Bh PtCo in #187 was studied in SevenNet-l3i5 (machine-learned potential), where its ΔH_f equals -0.04 eV atom⁻¹. When PtCo (P4/mmm) is measured, the formation enthalpy is -25 kJ/mol (thermochemical compilation).
SrZrO3 in R3m (on the lattice of SrTiO3) was studied in DFT (PBE), where its ⟨d_NN⟩ equals 2.088 Å and its mean distance between the zirconium site and the 6 closest atoms equals 1.981 Å.
GaBiO3 in #194 was studied in vdW-DF2, where its volume per atom equals 15.1 Å^3/atom.
NbZrPb2O6 in #123 (P = 10 GPa) was studied in DFT (PBEsol), where its theoretical VBM–CBM gap equals 0.00 eV.
Within CHGNet 0.3.0 (machine-learned potential), stannite-type CZGeS is found to have a volume per atom of 19.0 Å^3/atom.
cubic perovskite MgAgF3 (lattice fixed to that of NaMgF3) was studied in HSE06@PBE, where its theoretical minimum direct band gap equals 4.770 eV.
Within DFT (LDA), BiSnSbSe4 in #160 is found to have a bulk modulus K of 50 GPa.
Li2AsBiO6 in R3 was studied in hybrid DFT (HSE06), where its theoretical minimum direct band gap equals 3.201 eV.
Within r2SCAN+rVV10, Ge2SbGaTe5 in #156 (+1.5% (0001) biaxial strain) is found to have a theoretical VBM–CBM gap of 0.00 eV.
Within PBEsol+SOC, Ti3PdSi4 in Pm (+2% biaxial strain in the (001) plane) is found to have a theoretical VBM–CBM gap of 0.00 eV.
Mn2SrP2O10 in #70 was studied in PBE+U, where its net magnetic moment μ equals 0.40 μB per atom.
Within DFT (PBE), cubic perovskite barium zirconium oxide is found to have a volumetric mass density of 6.073 g/cc, a ⟨d_NN⟩ of 2.290 Å, a cell length a of 4.229 Å and a mean distance between the zirconium site and the 6 closest atoms of 2.114 Å. As measured, it has a density of 6.26 g/cm³ (cubic, theoretical (X-ray) density) and a = 4.185 Å (cubic).
MnCs2S2 in #72 was studied in PBE0 (remark: not the ground state), where its net magnetic moment μ equals 1.00 μB per atom.
SnHfSr2O6 in #225 was studied in DFT (r2SCAN), where its theoretical VBM–CBM gap equals 4.86 eV.
Within PET-MAD-S 1.6 (machine-learned potential), W3ZrO8 in #1 is found to have a volume per atom of 10.6 Å^3/atom.
Within SevenNet-0 (machine-learned potential), thallium bismuth ditelluride in #166 is found to have a volume per atom of 36.4 Å^3/atom.
Sn4Ge3Si5 in Cm (at 2 GPa) was studied in DFT (PBE), where its volume per atom equals 26.9 Å^3/atom.
Within r2SCAN+D3(BJ), Sn5MgO6 in #8 (P = 3 GPa) is found to have a volume per atom of 15.8 Å^3/atom.
Within DFT (PBE), anatase-type zirconium(IV) oxide is found to have a m_e* of 0.62 mₑ.
Within MACE-MPA-0 (machine-learned potential), Li3V3NbO8 in R-3m (remark: not the ground state) is found to have a volume per atom of 10.7 Å^3/atom.
Within PET-MAD-S 1.6 (machine-learned potential), TaSi2 in Fddd is found to have a volume per atom of 14.3 Å^3/atom. When TaSi2 (P6422) is measured, the volume is 14.47 Å³/atom (diffraction).
Within MS2, AlTiO3 in P3m1 is found to have a net magnetic moment μ of 0.20 μB per atom.
Within PBE0@PBE, dilead trioxide in #63 is found to have a theoretical VBM–CBM gap of 2.39 eV.
Within PET-MAD-S 1.6 (machine-learned potential), AISe in #141 is found to have a volume per atom of 22.6 Å^3/atom. When AgInSe2 (I-42d) is measured, the volume is 27.27 Å³/atom (diffraction).
SiSn in #40 was studied in DFT (PBEsol), where its volume per atom equals 26.9 Å^3/atom.
Within DFT (LDA), GeSn5N8 in #6 (remark: doubtful) is found to have an orientationally averaged effective hole mass (harmonic average) of 2.124 mₑ.
Within HSE06@PBE, Ga4P2AsSb in #82 (biaxially strained by +1.6% in the (110) plane, cell otherwise fixed) is found to have a theoretical VBM–CBM gap of 1.23 eV.
Within PBEsol+D3(BJ), 2H-stannic sulfide in #164 is found to have a lowest ω_opt(Γ) (< 0 if imaginary) of 211.7 cm^-1.
Within AM05, Nb2CSi in #59 (P = 3 GPa) is found to have a volume per atom of 13.7 Å^3/atom.
Within PET-MAD-S 1.6 (machine-learned potential), Cu4ClI3 in Cm is found to have a shear modulus (VRH average) of 14.16 GPa, a Young's modulus (Voigt–Reuss–Hill average) of 38.62 GPa, a VRH Poisson's ratio of 0.364, a longitudinal sound velocity v_l (polycrystalline) of 3.463 km/s, a polycrystalline shear wave velocity of 1.603 km/s and a Debye temperature from elastic constants of 183.2 K.
CaAl2S4 in #227 was studied in DFT (PBE), where its volume per atom equals 21.3 Å^3/atom.
CsAu in #221 was studied in DFT (PBEsol) (remark: without LO-TO splitting), where its highest-frequency Γ mode without LO–TO splitting equals 59 cm^-1.